First-principles data

formula	space group	method	volume [Å³ per atom]	experimental value
Sc3CoZn2	P4/mmm	r2SCAN	17.6	-
PdCu14Si	Amm2	r2SCAN	11.7	-
K2ThSeS2	C2/m	r²SCAN+rVV10	29.9	-
Sc12ZrAl3	P4/mmm	r2SCAN	22.5	-
Y6IrZn5	Cmmm	r2SCAN	22.0	-
Sr4PtCu3	Pmm2	r2SCAN	27.7	-
C10H14	P21/c	r²SCAN+rVV10	8.6	volume 9.45 Å³/atom (178 K, diffraction)
TaWSe4	P-6m2	r²SCAN+rVV10	21.5	-
NiZrBr6	P-31m	r²SCAN+U+rVV10	29.4	-
LaFe2Al	Pmma	r2SCAN	19.1	-
K2Tl3AgBr6	C2/m	r²SCAN+rVV10	33.0	-
Ba2MoN3	P-1	r2SCAN	19.6	-
SrLa2Si2	P4/mbm	r2SCAN	29.1	-
SrLaAg2Ge2	P-3m1	r2SCAN	25.0	-
Hf6PdIn2	P-62m	r2SCAN	21.3	-
GdHoAg2O4	P-3m1	r2SCAN	16.7	-